Simulation summary

We ran OFR2 on C15 Ir2Lu and found that its lattice constant a is 7.435 Å. Experiment gives Ir2Lu (Fd-3m) a = 7.443 Å (diffraction).

We ran LDA on NbCuK2S4 (Fddd, orthorhombic) and found that its lattice constant a is 5.433 Å, its lattice constant b is 12.599 Å and its lattice constant c is 22.225 Å. In experiments on it, a = 5.585, b = 13.132, c = 23.126 Å (diffraction, on the paper's own axes).

When rock-salt indium(II) telluride is calculated with BEEF-vdW, the lattice constant a is 6.367 Å. In experiments on InTe (Fm-3m), a = 6.16 Å (NaCl type, made at high pressure and temperature).

When hexagonal PbPt is calculated with r2SCANh, the lattice constant a is 4.306 Å and the lattice constant c is 5.493 Å. In experiments on it, a = 4.25, c = 5.46 Å (NiAs type (B8)).

We ran r²SCAN on orpiment (diarsenic trisulfide) (P21/c, monoclinic) and found that its lattice constant a is 4.472 Å, its lattice constant b is 10.093 Å, its lattice constant c is 12.203 Å and its cell angle β is 111.02 degrees. In experiments on As2S3 (P21/c), a = 4.263, b = 9.606, c = 12.184 Å (monoclinic alpha (orpiment), 300 K, P21/c setting, synchrotron powder XRD, on the paper's own axes).

We ran RPBE on EuK2GeSe5 (P21/c, monoclinic) (remark: it relaxed far from the starting structure) and found that its lattice constant a is 12.145 Å, its lattice constant b is 10.431 Å, its lattice constant c is 9.248 Å and its cell angle β is 90.36 degrees.

When neodymium orthovanadate (I41/amd, tetragonal) is calculated with MS2, the lattice constant a is 7.343 Å and the lattice constant c is 6.406 Å. When it is measured, a = 7.331, c = 6.436 Å (zircon, powder XRD Rietveld).

We ran LDA on α-BeH2 (Ibam) and found that its lattice constant a is 3.914 Å, its lattice constant b is 8.634 Å and its lattice constant c is 7.433 Å. When it is measured, a = 4.16, b = 9.082, c = 7.707 Å (diffraction, on the paper's own axes).

When TlAsSe2 (P21/c, monoclinic) is calculated with vdW-DF2, the lattice constant a is 6.608 Å, the lattice constant b is 25.507 Å, the lattice constant c is 13.523 Å and the cell angle β is 110.65 degrees.

We ran vdW-DF2 on Mn2Ti (P63/mmc, hexagonal) and found that its lattice constant a is 4.807 Å and its lattice constant c is 7.959 Å. In experiments on it, a = 4.831, c = 7.939 Å (MgZn2 type, X-ray diffraction).

We ran r2SCAN+D3 on silver(I) phosphate (P-43n, cubic) and found that its lattice constant a is 5.986 Å. Experimentally, Ag3PO4 (P-43n) has a = 6 Å (cubic, H2_1 type).

When full-Heusler FeCo2Si is calculated with PBE+D3, the lattice constant a is 5.566 Å. When it is measured, a = 5.64 Å (bulk).

When HgBaS2 (Pmc21, orthorhombic) is calculated with optB88-vdW, the lattice constant a is 4.235 Å, the lattice constant b is 14.468 Å and the lattice constant c is 7.373 Å. Experimentally, it has a = 4.217, b = 14.409, c = 7.335 Å (296 K, diffraction, on the paper's own axes).

When zinc-blende ZnS is calculated with LDA, the lattice constant a is 5.297 Å. In the lab, it shows a = 5.406 Å (zincblende).

When sodium indate (R-3m, rhombohedral) is calculated with revPBE+D3, the lattice constant a is 3.255 Å and the lattice constant c is 16.353 Å. Experimentally, it has a = 3.235 Å (rhombohedral delafossite, hexagonal setting).

When cadmium(II) chloride (R-3m, rhombohedral) is calculated with PBE0, the lattice constant a is 3.882 Å and the lattice constant c is 20.088 Å. In the lab, CdCl2 (R-3m) shows a = 3.846 Å (CdCl2 type).